Crystal & Space group & System & Theory & Calculated band gap [eV] & expt. \\
\hline
Zn$_{2}$CaSb$_{2}$ & P$\bar{3}$m1 & +1% (0001) biaxial strain & PBEsol & 0.00 & unstrained Zn2CaSb2 (P-3m1): band gap 0.26 eV (polycrystal, thermal gap from the Seebeck maximum) \\
cubic zinc selenide & - & +2.4% (001) biaxial strain & TASK & 2.71 & unstrained ZnSe (zincblende, F-43m): band gap 2.7 eV (298 K) \\
PbSr$_{3}$Se$_{4}$ & Pm$\bar{3}$m & - & PBEsol & 1.27 & - \\
hexagonal gallium nitride & - & - & GW (G0W0@PBE) & 3.12 & band gap 3.5 eV (hexagonal, 0 K) \\
AlInScN$_{3}$ & P3m1 & in the ScInGaN$_{3}$ lattice & r2SCAN+rVV10 & 2.14 & - \\
cubic aluminum antimonide & - & - & HSE06@PBE & 1.72 & band gap 1.6 eV (sphalerite, 298 K) \\
half-Heusler PtScSb & - & - & r2SCAN & 0.73 & - \\
AlCuAg$_{2}$ & I$\bar{4}$m2 & - & LDA & 0.00 & - \\
c-silicon & - & under 2 GPa & PBE0@PBE & 1.69 & Si (Fd-3m) at ambient pressure: band gap 1.17 eV (0 K) \\
cubic perovskite cesium calcium fluoride & Pm$\bar{3}$m & - & GW (G0W0@PBE) & 10.54 & - \\
zinc-blende BP & F-43m & -4.5% biaxial strain in the (111) plane, other dimensions held & GFN1-xTB (tight binding) & 1.74 & unstrained BP (F-43m): band gap 2.1 eV \\
TaW$_{2}$ & P$\bar{3}$m1 & - & PBE & 0.00 & - \\
cubic lithium antimonide & - & under 4.5 GPa & GW (G0W0@PBE) & 1.48 & Li3Sb (β, Fm-3m) at ambient pressure: band gap 1.25 eV \\
ordered Ga$_{0.5}$Al$_{0.5}$N & R3m & [1$\bar{1}$00] axis strained by +1%, remaining dimensions unchanged & HSE06@PBE & 3.90 & - \\
layered lithium cobalt oxide & - & under 1.5 GPa & PW91 & 1.16 & - \\
rock-salt SrTe & Fm-3m & -3% uniaxial strain along [001] & GW (G0W0@PBE) & 2.57 & unstrained SrTe (Fm-3m): smallest direct gap 3.6 eV (optical spectroscopy) \\